ZrMoPt4Si6 (Pm)
functional: PET-OMat-S (machine-learned potential)
bulk modulus: 159 GPa

rhombohedral Y2Pt2BiSb (R3m)
functional: PET-OMat-S (machine-learned potential)
bulk modulus: 94 GPa

monoclinic YInAl2N4 (P2/m)
functional: PET-OMAD-S (machine-learned potential)
bulk modulus: 194 GPa

triclinic Sb5Al3P4As4 (P1)
functional: PBEsol
bulk modulus: 22 GPa

rutile HfO2 (P42/mnm)
functional: MACE-MPA-0 (machine-learned potential)
bulk modulus: 211 GPa
experiment: HfO2 (PbCl2 type, Pnma): bulk modulus = 340 GPa

rock-salt lead sulphide
functional: SevenNet-0 (machine-learned potential)
bulk modulus: 50 GPa
experiment: bulk modulus = 52.9 GPa

rhombohedral Fe2Ni5 (R-3m)
functional: MACE-MPA-0 (machine-learned potential)
bulk modulus: 189 GPa

orthorhombic Pt4Pd2Ge3 (Amm2)
functional: PET-OMat-S (machine-learned potential)
bulk modulus: 169 GPa

monoclinic In4P2AsSb (Pm)
functional: PET-OMat-S+D3(BJ) (machine-learned potential)
bulk modulus: 53 GPa

monoclinic IrPdNi2Si4 (Pm)
functional: SevenNet-0 (machine-learned potential)
remark: doubtful: it relaxed to a cell whose proportions differ from the given one's by over 8%
bulk modulus: 161 GPa

HfZr3O8 (C222)
functional: PBEsol
bulk modulus: 185 GPa

monoclinic CdHgCl4 (C2/m)
functional: PBE+D3(BJ)
bulk modulus: 20 GPa

hexagonal In2GaAlO6 (P-6m2)
functional: SevenNet-l3i5 (machine-learned potential)
bulk modulus: 171 GPa

orthorhombic MnFePtCo (Pmmm)
functional: SevenNet-l3i5 (machine-learned potential)
bulk modulus: 193 GPa

tetragonal RuIrNi2Si8 (P4/mmm)
functional: PET-OMat-S (machine-learned potential)
bulk modulus: 153 GPa

Pb3Sn2S2Se3 (R-3m)
functional: PET-MAD-S 1.6 (machine-learned potential)
bulk modulus: 51 GPa

wurtzite GaAs (P63mc)
functional: PBE
bulk modulus: 60 GPa
experiment: GaAs (zincblende, F-43m): bulk modulus = 75.4 GPa

HfZrS4 (P3m1)
functional: r2SCAN+D3(BJ)
bulk modulus: 39 GPa

C40 NbSi2 (P6222)
functional: PET-MAD-S 1.6 (machine-learned potential)
bulk modulus: 162 GPa
experiment: bulk modulus = 191.5 GPa (single crystal, resonant ultrasound spectroscopy)

trigonal HfSi2C3 (P3m1)
functional: PET-MAD-S 1.6 (machine-learned potential)
bulk modulus: 183 GPa

fcc cobalt
functional: PBE
bulk modulus: 214 GPa
experiment: bulk modulus = 182 GPa (300 K)

tetragonal Sr2ZrPbO6 (P4/mmm), same cell size and shape as Ba2ZrPbO6
functional: LDA
bulk modulus: 130 GPa

antifluorite Mg2Sn (Fm-3m)
functional: r2SCAN+SOC
bulk modulus: 46 GPa
experiment: bulk modulus = 41.66 GPa (298 K, adiabatic)

Ba2CaMoO6 (Fm-3m)
functional: PET-MAD-S 1.6 (machine-learned potential)
bulk modulus: 116 GPa